Benchmark for FeBr2 (P-3m1)

Net moment. Measurements give 1.416 μB (saturation moment per atom, in a saturating field, 4.2 K, magnetization above the metamagnetic transition at 3.15 T). Calculations give 1.333 μB/atom with r2SCAN0, 1.333 μB/atom with DFT (r2SCAN) and 1.333 μB/atom with DFT (PBE).

Cohesive energy. Measurements give 3.09 eV per atom (heats of formation). Calculations give 3.33 eV/atom with r2SCAN+rVV10 and 3.16 eV/atom with DFT (r2SCAN).

Formation energy. Measurements give -57.15 kcal/mol, or -0.8261 eV/atom (formation enthalpy, 298 K), -251 kJ/mol, or -0.867 eV/atom (formation enthalpy, 298 K) and -249.8 kJ/mol, or -0.863 eV/atom (formation enthalpy, 298 K). Calculations give -0.48 eV/atom with BEEF-vdW, with its ensemble's spread, -0.41 eV/atom with vdW-DF-cx, -1.021 eV/atom with hybrid DFT (HSE06), -0.379 eV/atom with DFT (PBEsol), -0.425 eV/atom with rev-vdW-DF2, -0.271 eV/atom with DFT (LDA), -0.52 eV/atom with OFR2, -0.447 eV/atom with revTPSS, -0.46 eV/atom with optB88-vdW, -0.433 eV/atom with DFT (PBE), -0.718 eV/atom with PET-OMATPES (a learned potential that was trained on r2SCAN), at its own relaxed structure and not DFT's, -0.724 eV/atom with DFT (r2SCAN), -1.199 eV/atom with r2SCAN0 and -1.029 eV/atom with PBE0.

Lattice constant a. Measurements give 3.74 Å (CdI2 type) and 3.75 Å (CdI2 type (C6)). Calculations give 3.731 Å with DFT (PBE), 3.562 Å with DFT (LDA), 3.712 Å with optB88-vdW, 3.735 Å with r2SCAN+rVV10, 3.737 Å with HSEsol, 3.794 Å with PBE0, 3.643 Å with vdW-DF-cx, 3.76 Å with DFT (r2SCAN), 3.671 Å with optB86b-vdW, 3.795 Å with BEEF-vdW, 3.785 Å with r2SCAN0, 3.677 Å with rev-vdW-DF2, 3.795 Å with hybrid DFT (HSE06) and 3.744 Å with r2SCAN+D4.

Lattice constant c. Experiment gives 6.171 Å (hexagonal). Calculations give 7.073 Å with PBE0, 6.149 Å with rVV10, 6.015 Å with DFT (LDA), 6.477 Å with DFT (r2SCAN), 7.071 Å with hybrid DFT (HSE06), 7.192 Å with DFT (PBE), 6.191 Å with r2SCAN+rVV10, 6.297 Å with OFR2, 6.516 Å with r2SCAN0, 6.186 Å with rev-vdW-DF2, 6.139 Å with vdW-DF3-opt2, 6.19 Å with optB88-vdW, 6.58 Å with BEEF-vdW and 6.189 Å with optB86b-vdW.

Volume. Experiment gives 25.63 Å³/atom (293 K, diffraction). Calculations give 30.7 Å³/atom with PBE+U, 24.62 Å³/atom with optB88-vdW, 26.48 Å³/atom with DFT (r2SCAN), 26.94 Å³/atom with r2SCAN0, 22.03 Å³/atom with DFT (LDA), 24.95 Å³/atom with rVV10, 24.14 Å³/atom with rev-vdW-DF2, 29.39 Å³/atom with PBE0, 23.79 Å³/atom with vdW-DF3-opt2, 23.76 Å³/atom with vdW-DF-cx, 32.71 Å³/atom with revTPSS, 24.24 Å³/atom with DFT (PBEsol), 29.4 Å³/atom with hybrid DFT (HSE06) and 28.9 Å³/atom with DFT (PBE).